{"compound": "CoPd5Cu6Sn4", "space_group": "Fmmm", "method": "PET-OMat-S (machine-learned potential)", "compression modulus [GPa]": 124}
{"compound": "YRhGe", "space_group": "Pnma", "system": "neutral Ge antisite on the Rh site, simulation box of 24 atoms", "method": "r²SCAN+D3(BJ)", "DOS near E_F (about ±0.4 eV) [states/eV per atom]": 0.504}
{"compound": "NiTa2O6", "space_group": "P42/mnm", "system": "(001) surface, 18.0 Å film", "method": "PBEsol", "magnetic moment per atom [μ_B/atom]": 0.22}
{"compound": "Sr2In3Bi2", "space_group": "C2/m", "method": "HSE06", "remark": "doubtful: it includes the strain energy of another functional's geometry", "formation energy from the elements [eV per atom]": -0.46}
{"compound": "Hf2ZrNbN4", "space_group": "I-4m2", "method": "HSEsol", "DOS near E_F (about ±0.2 eV) [states/eV per atom]": 0.314}
{"compound": "KHSe3", "space_group": "P-1", "system": "(100) surface plane, t_film = 12.6 Å", "method": "LDA", "valence band maximum below the vacuum level [eV]": 4.87}
{"compound": "Fe13Ge3", "space_group": "Pm-3m", "system": "substitutional Al on the Ge site, 1 in every 6 substituted", "method": "PBEsol+DMFT", "largest long-lived d-shell local moment in the paramagnetic state [μB]": 2.400, "highest instantaneous on-site magnetic moment of the d electrons [μB]": 2.640}
{"compound": "monoclinic zinc diarsenide", "method": "PBEsol", "average volume per atom [Å³ per atom]": 23.0, "experimental value": "volume = 23.29 Å³/atom (diffraction)"}
{"compound": "BaAl2Te4", "space_group": "P4/nbm", "system": "(100) surface plane, t_film = 12.7 Å", "method": "PBEsol", "electron affinity (EA) [eV]": 3.61}
{"compound": "ZnV2O4", "space_group": "I41/amd", "system": "Pb substituting for V, 1 in 8", "method": "LDA", "DOS near E_F (about ±0.4 eV) [states/eV per atom]": 0.444, "spin polarisation in the vicinity of the Fermi level [%]": 38.84, "highest spin moment of any atom [μB]": 1.485}
{"compound": "CuIrIn4", "space_group": "P4/mmm", "method": "r²SCAN+D3(BJ)-ATM+SOC", "DOS near E_F (about ±0.4 eV) [states/eV per atom]": 0.404}
{"compound": "TaMo8", "space_group": "I4/mmm", "system": "(110) surface plane, t_film = 13.3 Å", "method": "r2SCAN", "WF [eV]": 4.53}